DFT results

crystal, space group, system, method, cell volume per atom [Å³ per atom], observed
strontium tantalum niobium oxide (SrTaNb2O6), Amm2, -, r²SCAN, 12.7, -
ErTlSe2, R-3m, -, PET-OMat-S (machine-learned potential), 29.1, -
silicon dioxide, P6422, (0001)-plane biaxial strain: -1.6%, PET-OMAD-S (machine-learned potential), 13.7, unstrained SiO2 (P6222): volume 13.23 Å³/atom (diffraction)
PbTiN2, R-3m, -, GGA-PBE, 13.2, -
zirconium molybdenum nitride (ZrMoN2), R-3m, -, optB88-vdW, 11.2, -
molybdenum carbide (Mo6C5), C2/m, (001)-plane biaxial strain: +1.6%, LAK, 11.9, -
sulphur, P3221, -, PET-OMat-S (machine-learned potential), 34.5, S (Fddd): volume 25.52 Å³/atom (diffraction)
ordered Ta0.75Nb0.25Co2, R3m, (0001)-plane biaxial strain: -1.5%, GGA-PBE, 12.4, -
ordered Ge0.25Si0.75, Cm, -, Tersoff (force field), 22.7, -
Hg3Se2Te, Imm2, -, Stillinger-Weber (force field), 29.9, -
Pt-Ni compound PtNi5, P2/m, +1.5% uniaxial deformation along [010], MEAM (force field), 11.8, -
tetragonal barium titanium oxide, P4mm, (100)-plane biaxial strain: -1.5%, GGA-PBEsol, 12.4, "unstrained BaTiO3 (P4mm): volume 12.81 Å³/atom (298 K, diffraction)"